formula  space group  functional  remark  volume per atom [Å^3/atom]  experiment
Heusler Rh2CuSn  Fm-3m  optB88-vdW  -  15.0  volume = 14.51 Å³/atom (diffraction)
α-titanium aluminum carbide 312  -  rev-vdW-DF2  -  12.6  -
mullite-type Bi2Ga4O9  -  DFT-HSE06  -  13.1  volume = 12.27 Å³/atom (293 K, diffraction)
monoclinic GeP  C2/m  optB88-vdW  -  21.7  volume = 20.75 Å³/atom (90 K, diffraction)
rhombohedral cesium germanium bromide  R3m  r2SCAN-L  -  36.4  -
manganese metagermanate  Pbca  revPBE+D3  D3 may have made this false  12.3  volume = 12.07 Å³/atom (diffraction)
cubic sodium chlorate  -  PET-MAD (a learned potential that was trained on r2SCAN), at its own relaxed structure and not DFT's  -  13.9  volume = 14.24 Å³/atom (diffraction)
C14 Laves phase TiCr2  -  SCAN  -  13.1  volume = 14.05 Å³/atom (diffraction)
CsCl-type CsI  Pm-3m  DFT-r2SCAN  -  49.0  volume = 47.62 Å³/atom (diffraction)
GaV4S8  F-43m  vdW-DF-cx  -  16.7  volume = 17.34 Å³/atom (diffraction)
kamiokite (Fe2Mo3O8)  -  rVV10  -  11.3  volume = 11.20 Å³/atom (diffraction)
ZnBr2  I41/acd  DFT-PBEsol  -  31.1  volume = 29.42 Å³/atom (diffraction)